formula; symmetry; system; experimental value; method; average volume per atom [A^3/atom]
trigonal Ga2Au; No. 164; -; Ga2Au (Fm-3m): volume = 18.57 Å³/atom (diffraction); AM05; 17.1
cubic calcium manganite; -; P = 7.5 GPa; -; PBEsol; 9.8
trigonal B2AsSb; No. 156; -; -; PBEsol; 15.8
MnAu; Pm-3m; -; -; PET-OMat-S (machine-learned potential); 16.6
rhombohedral Ga2NSb; No. 160; -; -; PBE; 19.9
Li7Mn4IrO12; C2; -; -; PBEsol; 8.6
tetragonal Zr2CN; No. 123; +3% equibiaxial strain in (100); -; PBE; 13.3
Mn3SnC; Pm-3m; -; -; PET-OMat-S (machine-learned potential); 11.8
hexagonal Ga3N2P; No. 186; P = 6 GPa; -; PBEsol; 13.4
tetragonal ZnSr2H6; No. 139; -; -; PET-MAD-S 1.6 (machine-learned potential); 11.8
rhombohedral Bi4Te2Se; No. 166; -; -; PBE; 34.9
Sn2Si4C3Ge3; P3m1; +0.8% uniaxial strain along [1-100]; -; rev-vdW-DF2; 17.6
trigonal SnSi2; No. 156; -; -; PET-OMat-S (machine-learned potential); 25.1
rhombohedral Al2ScGaO6; No. 146; -; -; PBEsol; 9.6
LiNiOS; R3m; at 4 GPa; -; PBEsol; 10.5
SrIBr; P4/nmm; at 1.5 GPa; -; LAK; 37.5
tetragonal Hf2BiKO6; No. 123; -; -; MACE-MPA-0 (machine-learned potential); 14.1
orthorhombic zinc tin nitride; No. 29; -; -; r2SCAN; 13.6
tetragonal LiTlI2; No. 123; -; -; RPBE; 37.0
monoclinic PtMoTi2Si4; No. 6; -; -; r2SCAN; 14.9
rhombohedral CdAlInO4; No. 160; -; -; SevenNet-0 (machine-learned potential); 12.7
face-centered cubic iridium; -; P = 4.5 GPa; Ir (Fm-3m) at ambient pressure: volume = 14.15 Å³/atom (diffraction); vdW-DF-C09; 14.0
rhombohedral PbSnGe2; No. 160; +0.5% [0001] uniaxial strain; -; PBE; 31.6
tetragonal ordered ZrGa1.5Al1.5; No. 119; -; -; PET-OMAD-S (machine-learned potential); 16.7
beta-manganese pyrovanadate; No. 12; +1% equibiaxial strain in (100); unstrained Mn2V2O7 (C2/m): volume = 12.85 Å³/atom (diffraction); PBE+U; 13.4
hexagonal ZrSeTe; No. 187; -; -; PBE+D3(BJ); 26.7
trigonal ordered Si0.5Ge0.5; No. 156; -; -; PBEsol; 21.4
monoclinic ordered NiGe0.25Si0.75; No. 6; -; -; PET-OMat-S (machine-learned potential); 12.5
orthorhombic zirconium germanate; No. 18; -; ZrGeO4 (I41/a): volume = 10.41 Å³/atom (diffraction); SevenNet-0 (machine-learned potential); 11.2
monoclinic Ni7IrSi8; No. 8; P = 2 GPa; -; PBEsol; 12.1
cubic Ga4Mn; No. 229; -3% [111] uniaxial strain; -; SevenNet-0 (machine-learned potential); 17.5
CuAu-ordered AlGaN2; P-4m2; -; -; LDA; 10.9